r2SCAN meta-GGA predicts that Al5N2PAs2 (R3m) (at 8 GPa) has a volume of 16 Å³/atom. r2SCAN meta-GGA gives KTl₂TaO₄ (Cm, No. 8) (-1.5% isotropic strain within the (001) plane) a volume of 21 Å³/atom. PET-MAD-S 1.6 (machine-learned potential) predicts that Na₂AgF₃ (Immm, No. 71) has a volume of 13 Å³/atom. DFT-LDA gives KZrF₅ (Immm, No. 71) (-1.5% isotropic strain within the (001) plane) a volume of 18 Å³/atom. Experimentally, unstrained KZrF5 (P-1) has a volume of 13.64 Å³/atom (293 K, diffraction). DFT-LDA predicts that GaAl₂B₂N₅ (Cm, No. 8) has a volume of 8 Å³/atom. r2SCAN meta-GGA gives GeCu₃ (P6₃/mmc, No. 194) a volume of 12 Å³/atom. r2SCAN meta-GGA gives Ca4N2ClI (R-3m) a volume of 21 Å³/atom. SevenNet-0 (machine-learned potential) gives PdSbAs (Pmn21) (-0.8% biaxial strain in the (001) plane) (remark: doubtful: it relaxed to a cell whose proportions differ from the given one's by over 8%) a volume of 22 Å³/atom. HSE06 hybrid DFT gives Zr6Ag3Al2In (Cmmm) a volume of 20 Å³/atom. EAM (force field) gives tetra-auricupride (AuCu) (uniaxial strain ε = +2% along [100]) a volume of 14 Å³/atom. In experiments on unstrained AuCu (P4/mmm), the volume is 14.39 Å³/atom (diffraction). LDA+U predicts that CsCdInBr₂Cl₄ (C2, No. 5) has a volume of 32 Å³/atom. OFR2 gives Hf₄AuSnN₂ (P-6m2, No. 187) a volume of 16 Å³/atom. r2SCAN meta-GGA gives AsSeO (I4/mmm, No. 139) a volume of 17 Å³/atom. PET-MAD-S 1.6+D3(BJ) (machine-learned potential) predicts that strontium titanate (SrTiO₃) (P2₁/m, No. 11) (uniaxial strain ε = -1.5% along [001]) has a volume of 16 Å³/atom. In experiments on unstrained SrTiO3 (Pm-3m), the volume is 11.91 Å³/atom (diffraction). GAM gives chalcopyrite beryllium silicon nitride a volume of 9 Å³/atom. Experiment gives BeSiN2 (Pna21) a volume of 8.36 Å³/atom (diffraction). HSE06 hybrid DFT predicts that ScInZr₄N₆ (C2/m, No. 12) has a volume of 12 Å³/atom. DFT (PBEsol) gives Ta₂Nb₇ (C2/m, No. 12) (+1% isotropic strain within the (100) plane) a volume of 18 Å³/atom. DFT (PBEsol) gives Cs₂CdSnCl₆ (Fm-3m, No. 225) a volume of 31 Å³/atom. PET-OMat-S (machine-learned potential) predicts that Mg₂AgInSe₄ (I-42m, No. 121) has a volume of 28 Å³/atom. MACE-MPA-0 (machine-learned potential) gives Ru₂IrAg (Pmmm, No. 47) a volume of 15 Å³/atom. DFT-LDA gives Rb4HCl3 (Cmmm) (at 8 GPa) (remark: doubtful: it relaxed to a cell whose proportions differ from the given one's by over 8%) a volume of 25 Å³/atom. OFR2 predicts that aluminum thiophosphate (AlPS₄) (I-4, No. 82) (+1% isotropic strain within the (001) plane) has a volume of 22 Å³/atom. In experiments on unstrained AlPS4 (P222), the volume is 23.99 Å³/atom (diffraction). DFT (PBEsol) gives Mg₂Zn₃S₂Te₃ (R3m, No. 160) a volume of 26 Å³/atom. PET-MAD-S 1.6 (machine-learned potential) predicts that SiGe₄C (P3m1, No. 156) has a volume of 19 Å³/atom.